PBE0+D3(BJ)-ATM predicts that LaYAl<sub>2</sub>O<sub>6</sub> in #155 (+3.6% axial strain in the [11-20] direction) (remark: doubtful: the cells may differ in a second way, such as a distortion that only some of them made, so their differences needn't come from the stated change) has a computed E<sub>g</sub>^dir of 6.679 eV. PBE0@PBE gives SrLaGaO4 in I4mm (+2% uniaxial strain along [110], other dimensions held) a computed E<sub>g</sub>^dir of 6.188 eV. HSE06@PBE gives K<sub>3</sub>Ta<sub>2</sub>NbO<sub>9</sub> in #123 (-1% biaxial strain parallel to (110)) a computed E<sub>g</sub>^dir of 4.124 eV. HSE gives Al2TeSe in P-6m2 (+3% shear strain between [11-20] and [0001]) a computed E<sub>g</sub>^dir of 2.026 eV. In experiments on Sb2Se3 (Pnma), the smallest direct gap is 1.17 eV (orthorhombic, 298 K). HSE06@PBE predicts that antimony(III) selenide in #62 has a computed E<sub>g</sub>^dir of 1.237 eV. GW (G₀W₀@PBE) gives 2H delafossite copper(I) aluminate (+2.4% biaxial strain parallel to (0001)) a computed E<sub>g</sub>^dir of 3.143 eV. GGA-PBE gives magnesium metavanadate in #12 a computed E<sub>g</sub>^dir of 2.585 eV. Experimentally, BN (hexagonal layered, P63/mmc) has a smallest direct gap of 6.36 eV (film, 300 K, photocurrent excitation spectroscopy). HSE06@PBE predicts that w-boron nitride in #186 (+1.6% biaxial strain parallel to (11-20)) has a computed E<sub>g</sub>^dir of 9.719 eV. As measured, TiO2 (anatase, I41/amd) has a smallest direct gap of 3.98 eV (experiment quoted from earlier work). B3LYP gives titania in #137 a computed E<sub>g</sub>^dir of 4.320 eV. In the lab, unstrained HgSe (F-43m) shows a band gap of 0.0 eV (zero-gap material). HSE06@PBE predicts that cinnabar-type mercuric selenide (+4.5% biaxial strain parallel to (10-10)) has a computed E<sub>g</sub>^dir of 1.258 eV. HSEsol predicts that ScIn<sub>4</sub>Al<sub>3</sub>N<sub>8</sub> in #6 (same cell size and shape as ScGa<sub>4</sub>Al<sub>3</sub>N<sub>8</sub>) has a computed E<sub>g</sub>^dir of 2.428 eV. GGA-PBE predicts that SiGe in #53 ([100], [010] shear strain component = +1.5%) has a computed E<sub>g</sub>^dir of 0.561 eV. Experiment gives unstrained CdS (sphalerite, F-43m) a band gap of 2.42 eV (298 K). HSE06@PBE gives cadmium(II) sulfide in #186 (under biaxial strain of +1.5% in the (10-10) plane, other dimensions fixed) a computed E<sub>g</sub>^dir of 1.940 eV. GLLB-SC predicts that Ga<sub>3</sub>PAs<sub>2</sub> in #156 (P3m1 ordering, 33% unlike pairs) has a computed E<sub>g</sub>^dir of 1.082 eV. r²SCAN+D3(BJ) gives Sn2GeSe6 in P-31m (-1.2% biaxial strain in the (0001) plane) a computed E<sub>g</sub>^dir of 1.068 eV. HSE gives Al<sub>2</sub>GeO<sub>5</sub> in #62 a computed E<sub>g</sub>^dir of 5.766 eV.